Calculated properties

In5GaSe6 (space group Cm) was studied in PET-OMat-S+D3(BJ) (machine-learned potential), where its mean atomic volume equals 28 Å3/atom.
Within r2SCAN+D3(BJ)-ATM, Sn3Ge2 (space group R3m) is found to have a mean atomic volume of 30 Å3/atom.
Within r2SCAN meta-GGA, MnLiCsTe2 (space group I-4m2) (+0.8% biaxial strain in the (001) plane) (remark: not the ground state) is found to have a mean atomic volume of 33 Å3/atom.
Within PET-OMat-S+D3(BJ) (machine-learned potential), AlInS3 (space group R3m) is found to have a mean atomic volume of 22 Å3/atom.
Within HSE06 hybrid DFT, La6Te4SO (space group C2/m) is found to have a mean atomic volume of 29 Å3/atom.
NiCoSe2 (space group R-3m) was studied in AM05, where its mean atomic volume equals 17 Å3/atom.
Within HSE12, HfSi4C3Ge2 (space group Cm) is found to have a mean atomic volume of 15 Å3/atom.
antifluorite Li2O (+0.8% biaxial strain in the (110) plane) was studied in r2SCAN meta-GGA, where its mean atomic volume equals 8 Å3/atom. Experimentally, unstrained Li2O (Fm-3m) has a volume of 8.23 Å³/atom (diffraction).
AuCa2As (space group Fm-3m) was studied in DFT (PBEsol), where its mean atomic volume equals 23 Å3/atom.
Within r2SCAN meta-GGA, chalcopyrite MgGeP2 is found to have a mean atomic volume of 22 Å3/atom.
BrF5 (space group Cmc2_1) (at 4.5 GPa) was studied in HSE06+D3(BJ), where its mean atomic volume equals 13 Å3/atom.
Within N12, In4As3P (space group Cm) is found to have a mean atomic volume of 27 Å3/atom.
Within TPSS, AgBGeO4 (space group I-4) is found to have a mean atomic volume of 12 Å3/atom.
SnTiSe4 (space group C2/m) (+1.2% biaxial strain in the (100) plane) was studied in DFT-LDA, where its mean atomic volume equals 23 Å3/atom.
CuAg3 (space group I4/mmm) was studied in PET-OMat-S (machine-learned potential), where its mean atomic volume equals 16 Å3/atom.
Ta2LuLaO8 (space group C2) was studied in SG4, where its mean atomic volume equals 13 Å3/atom.